DFT results

| formula | case | method | EA [eV] | measured |
|---|---|---|---|---|
| wurtzite CdTe (11-20) surface | 11.7 Å film | DFT-PBEsol | 3.91 | CdTe (F-43m): electron affinity 4.28 eV |